Calculated properties

Calculations on wurtzite GaN [P6_3mc] with PW91 yield a static relative permittivity of 10.8. When it is measured, the static permittivity is 9 (wurtzite).
Calculations on GaAlAs2 [P-4m2] (+1.6% biaxial strain in the (001) plane) with PBEsol (remark: doubtful) yield a static relative permittivity of 14.2.
Calculations on Al4SeS3 [P3m1] with PBE+D3(BJ) yield a static relative permittivity of 8.1.
Calculations on Ga2AlScN4 [R3m] with PBE yield a static relative permittivity of 52.4.
Calculations on rock-salt CsF [Fm-3m] with PBE yield a static relative permittivity of 10.5. In experiments on it, the static permittivity is 8.08 (NaCl structure, 300 K, 500 Hz to 20 MHz).
Calculations on YScInN3 [P3m1] with LDA yield a static relative permittivity of 43.8.
With r2SCAN, we obtain for beta-NaFeO2-type InLiS2 a static relative permittivity of 7.5.
With PBEsol, we obtain for Nb2LiNaO6 [R3] (at 4.5 GPa) a static relative permittivity of 40.3.
With PBEsol, we obtain for Al3GaN4 [P-43m] (-2% biaxial strain in the (001) plane) a static relative permittivity of 8.7.
With PBE, we obtain for LuOCl [P4/nmm] a static relative permittivity of 27.0.
Calculations on TiSiC2 [P63mc] (-1.5% uniaxial strain along [0001]) with PBE yield a static relative permittivity of 19.1.
Calculations on wurtzite LiCl (+1.5% shear strain between [0001] and [11-20]) with PBEsol yield a static relative permittivity of 4.6. Experiment gives unstrained LiCl (Fm-3m) a static permittivity of 11.95.
Calculations on anatase-type ZrO2 [I4_1/amd] with RPBE yield a static relative permittivity of 18.6. As measured, ZrO2 (phase not stated) has a static permittivity of 25 (gate dielectric).
With PBEsol, we obtain for Ga2AlN3 [P3m1] a static relative permittivity of 9.7.
With PBEsol, we obtain for antifluorite K2O (-0.8% uniaxial strain along [111]) a static relative permittivity of 8.6. In experiments on unstrained K2O (Fm-3m), the static permittivity is 16 (at 450 MHz).
Calculations on Li3VO4 [Pmn21] (-0.75% biaxial strain in the (001) plane) with PBEsol yield a static relative permittivity of 6.6. As measured, unstrained Li3VO4 (Pmn21) has a static permittivity of 6.65 (powder, microwave dielectric measurement).
With PBEsol, we obtain for wurtzite BAs [P6_3mc] (+1.2% biaxial strain in the (0001) plane) a static relative permittivity of 9.9.
Calculations on AlSc2YN4 [R3m] with r2SCAN yield a static relative permittivity of 41.8.
With PBEsol, we obtain for SnSiO4 [Cmmm] (on the lattice of GeSiO4) a static relative permittivity of 10.3.
With PBEsol, we obtain for alumotantite (TaAlO4) a static relative permittivity of 31.2.
Calculations on MgCl2 [Fm-3m] with PBE+D3(BJ) yield a static relative permittivity of 23.6.
With PBEsol, we obtain for wurtzite GeC [P6_3mc] (at 3 GPa) a static relative permittivity of 10.8.
With PBE, we obtain for hexagonal La2O3 a static relative permittivity of 30.5. In experiments on La2O3 (P-3m1), the static permittivity is 30 (approximate).
Calculations on ZnMgO2 [C2/m] (+3% uniaxial strain along [010]) with PBEsol yield a static relative permittivity of 19.2.